Calculations on L21 Cu2MnIn with PET-OMat-S (machine-learned potential) yield a V/N of 14.8 Å³ per atom. In the lab, it shows a volume of 15.02 Å³/atom (diffraction).

Calculations on C15 HfZn2 with PET-OMat-S (machine-learned potential) yield a V/N of 16.5 Å³ per atom. When it is measured, the volume is 16.34 Å³/atom (diffraction).

With PET-OMat-S (machine-learned potential), we obtain for Cd4TeSSe2 [P3m1, No. 156] (3/3 superlattice) a V/N of 30.4 Å³ per atom.

With PET-OMat-S (machine-learned potential), we obtain for Ti2AlBi [Pmma, No. 51] a V/N of 19.2 Å³ per atom.

Calculations on WN [P63/mmc] with GGA-PBEsol yield a V/N of 10.0 Å³ per atom. Experiment gives WN (P-6m2) a volume of 10.23 Å³/atom (diffraction).

With MACE-MPA-0 (machine-learned potential), we obtain for Ni7Sn2Si2 [P3m1] (2 + 2 superlattice) a V/N of 13.3 Å³ per atom.

Calculations on Rb4KNaAu2O2 [P4/mmm, No. 123] (2/2 superlattice) with SevenNet-l3i5 (machine-learned potential) yield a V/N of 31.6 Å³ per atom.

Calculations on Pb2SeS [P4/nmm] (2 + 2 superlattice) with MACE-MPA-0 (machine-learned potential) yield a V/N of 28.8 Å³ per atom.

Calculations on PdIrCo2Si4 [Pm, No. 6] (1/1 superlattice) with GGA-PBE yield a V/N of 13.2 Å³ per atom.

With r2SCAN meta-GGA, we obtain for Th2SiGeTe2 [P4/nmm, No. 129] (2/2 superlattice) a V/N of 27.2 Å³ per atom.

Calculations on LaPtGe [I4_1md, No. 109] with r2SCAN meta-GGA yield a V/N of 23.0 Å³ per atom.

With GGA-PBE, we obtain for HfZrAlAsTe2 [P-4m2, No. 115] (2/2 superlattice) a V/N of 21.9 Å³ per atom.

Calculations on Hf2S2TeSe [P3m1, No. 156] (2/2 superlattice) with PBE+D3(BJ) yield a V/N of 23.9 Å³ per atom.

With PET-MAD-S 1.6 (machine-learned potential), we obtain for CuAgIn5Sn [P4mm] (2 + 2 superlattice) a V/N of 22.5 Å³ per atom.

With MACE-MPA-0 (machine-learned potential), we obtain for AlGaCO [P3m1, No. 156] (3/3 superlattice) a V/N of 12.2 Å³ per atom.

With r2SCAN meta-GGA, we obtain for CuCoNiGe2 [Pm, No. 6] (2/2 superlattice) a V/N of 12.7 Å³ per atom.